DFT results

With r²SCAN, we obtain for tetragonal Ga$_{2}$La$_{3}$ [I4/mmm] (ε$_{biax}$ = +3% in the (001) plane, all other strains zero) (remark: without LO-TO splitting) a highest-frequency Γ mode without LO–TO splitting of 113 1/cm.

With N12, we obtain for GaAl2N2Sb [P21] a cell volume per atom of 14.4 A^3/atom.

Calculations on trigonal GaPbCsCl$_{6}$ [P312] (keeping the CsPbInCl$_{6}$ lattice) with GGA-PBEsol yield a calculated E$_{g}$ of 3.36 eV.

With r²SCAN, we obtain for rhombohedral Zn$_{3}$Cd$_{2}$S$_{3}$Se$_{2}$ [R3m] a lowest zone-center optical phonon frequency (negative if imaginary) of 30.05 1/cm, an isotropic average of the lattice thermal conductivity tensor at room temperature of 5.375 W/mK, a κ$_{lat}$ ⊥ c at room temperature of 6.097 W/mK and a mean phonon thermal conductivity κ$_{ph}$ at room temperature, excluding phonon-isotope scattering of 5.505 W/mK.

Calculations on monoclinic TlCaSbBr$_{2}$Cl$_{4}$ [C2] (+1.5% [001] uniaxial strain) with GGA-PBEsol yield a calculated lowest direct bandgap of 3.048 eV.

With GGA-PBEsol, we obtain for rhombohedral Ga$_{4}$InN$_{4}$Sb [R3m] a cell volume per atom of 14.6 A^3/atom.

Calculations on cubic RhRuZrMg [F$\bar{4}$3m] with r²SCAN yield an electron-phonon resistivity at 300 K of 10.0 uOhm cm.

With r²SCAN, we obtain for orthorhombic Ni$_{4}$Y$_{2}$Ge$_{2}$SbAs [Amm2] a formation enthalpy of -0.73 eV per atom.

Calculations on monoclinic SnSi$_{5}$ [C2/m] with ωB97X yield a calculated E$_{g}$ of 4.86 eV.

Calculations on orthorhombic Al$_{3}$PtMoTi [Amm2] with HSE (remark: without LO-TO splitting) yield a highest-frequency Γ mode without LO–TO splitting of 373 1/cm.

With SevenNet-l3i5 (machine-learned potential), we obtain for rhombohedral Sb$_{3}$GaS$_{3}$Se$_{3}$ [R3] (remark: doubtful: it relaxed to a cell whose proportions differ from the given one's by over 8%) a lowest zone-center optical phonon frequency (negative if imaginary) of 24.22 1/cm.

With PET-OMat-S (machine-learned potential), we obtain for face-centered cubic Pd ((110) plane strained biaxially by +1.6%) a cell volume per atom of 15.6 A^3/atom. When unstrained Pd (Fm-3m) is measured, the volume is 14.71 Å³/atom (diffraction).

With vdW-DF3-opt2, we obtain for BCl3 [P63/m] (at 3 GPa) (remark: without LO-TO splitting) a highest-frequency Γ mode without LO–TO splitting of 910 1/cm.

With HSE03, we obtain for orthorhombic SnInAu$_{2}$Sr [Imm2] a cell volume per atom of 25.4 A^3/atom.

Calculations on rhombohedral CdB$_{2}$GeO$_{6}$ [R$\bar{3}$] with r²SCAN (remark: without LO-TO splitting) yield a highest-frequency Γ mode without LO–TO splitting of 1246 1/cm.

Calculations on Ba2SrBr6 [P-62m] with PET-MAD-S 1.6 (machine-learned potential) yield a VRH shear modulus G of 14.23 GPa, a Young's modulus E in the Hill approximation of 37.13 GPa, a C$_{11}$ of 51.67 GPa, a C$_{12}$ of 26.12 GPa, a C$_{13}$ of 22.37 GPa and a C$_{33}$ of 42.32 GPa.

Calculations on rhombohedral Zn$_{2}$Cu$_{2}$MgO$_{5}$ [R3m] with GGA-PBEsol yield a mean density of states in a window of roughly ±0.2 eV centred on E$_{F}$ of 0.628 states/eV per atom.

Calculations on cubic ZnGaYLa [F$\bar{4}$3m] with PET-OMAD-S (machine-learned potential) yield a bulk modulus B of 60 GPa.

Calculations on trigonal Al$_{3}$Ga$_{2}$InN$_{6}$ [P3m1] with r2SCAN+D3(BJ)-ATM yield an average high-frequency dielectric constant of 5.066 and a n$_{avg}$ (long-wavelength limit, mean over directions) of 2.251.

Calculations on tetragonal LuSb₂O₄Cl [P4/mmm] ((100) biaxial strain, ε = +1.6%) with r2SCAN+D3(BJ) yield a lowest zone-center optical phonon frequency (negative if imaginary) of 68.08 1/cm, an average high-frequency dielectric constant of 5.478 and a n$_{avg}$ (long-wavelength limit, mean over directions) of 2.341.

With HSE, we obtain for trigonal PtSnHf$_{2}$Se$_{8}$ [P3m1] (remark: doubtful: it includes the strain energy of another functional's geometry) a formation enthalpy of -0.98 eV per atom.

With GGA-PBEsol, we obtain for trigonal ScCa$_{2}$S$_{3}$ [P$\bar{3}$m1] a bulk modulus B of 75 GPa.

Calculations on rhombohedral In$_{2}$CaP$_{2}$ [R$\bar{3}$m] with r²SCAN yield a length of lattice vector a of 4.053 Å, a lattice constant c of 26.22 Å, a density of 4.429 g/cc and a mean nearest-neighbour distance of 2.686 Å.

With HSE, we obtain for trigonal HfTi$_{5}$N$_{6}$ [P$\bar{3}$m1] a mean density of states in a window of roughly ±0.4 eV centred on E$_{F}$ of 0.321 states/eV per atom.

With OFR2, we obtain for tetragonal AlGa$_{2}$NSb$_{2}$ [I$\bar{4}$m2] a formation enthalpy of 0.41 eV per atom.

With optPBE-vdW, we obtain for tetragonal AlZn$_{2}$NaTe$_{4}$ [I$\bar{4}$2m] a C$_{13}$ of 29.27 GPa, a C$_{33}$ of 42.32 GPa, a C$_{44}$ of 15.26 GPa, a Hill-averaged Poisson ratio of 0.345, a polycrystalline longitudinal sound velocity of 3.361 km/s and an isotropic aggregate V$_{S}$ of 1.634 km/s.

With PET-OMAD-S (machine-learned potential), we obtain for monoclinic SnSiGe$_{2}$ [Pm] (-1% [010] uniaxial strain) a lowest zone-center optical phonon frequency (negative if imaginary) of 31.16 1/cm.

With HSE, we obtain for monoclinic Zn$_{2}$HgCdMg$_{2}$Te$_{6}$ [P2] a density of 5.984 g/cc, a mean nearest-neighbour distance of 2.765 Å, a length of lattice vector a of 4.552 Å, a lattice parameter b of 10.18 Å, a lattice constant c of 7.531 Å and a lattice angle β of the conventional cell of 90.09 °.

Calculations on monoclinic Tl$_{2}$YLuTe$_{3}$S [Pm] with GGA-PBEsol yield a formation enthalpy of -1.10 eV per atom.

With GFN1-xTB (tight binding), we obtain for monoclinic Si$_{4}$GeSn$_{3}$ [P2] a lowest zone-center optical phonon frequency (negative if imaginary) of 29.41 1/cm.

Calculations on monoclinic SnPb$_{2}$MgSe$_{3}$S [Pm] with HSE yield a calculated E$_{g}$ of 0.26 eV.

Calculations on Hf2Ru6C [Fm-3m] with GGA-PBEsol yield a mean density of states in a window of roughly ±0.2 eV centred on E$_{F}$ of 0.992 states/eV per atom, a VRH shear modulus G of 129.8 GPa, a Young's modulus E in the Hill approximation of 336.6 GPa, a C$_{11}$ of 403.7 GPa, a C$_{12}$ of 211.7 GPa and a C$_{44}$ of 158.8 GPa.